Compound  Space group  Case  Method  Remark  Formation energy [eV atom⁻¹]  measured
Zr4ZnPbC2  No. 187  -  MACE-MPA-0 (machine-learned potential)  -  -0.64  -
HfV4N5  No. 71  -  PBE  -  -1.30  -
NiAs-type PtSb  No. 194  -  PBE  -  -0.41  formation enthalpy = -105 kJ/mol (298.15 K, direct synthesis calorimetry)
MoSeTe  -  sheet  r2SCAN  -  -0.48  -
LaCo5Ga  No. 194  -  PBE  -  -0.09  -
SiGe  No. 44  -  PBEsol  -  0.01  -
ZrTa  No. 164  -  PBE  doubtful: it includes the strain energy of another functional's geometry  0.28  -
Nb2PtCu  No. 123  -  PBE  -  -0.15  -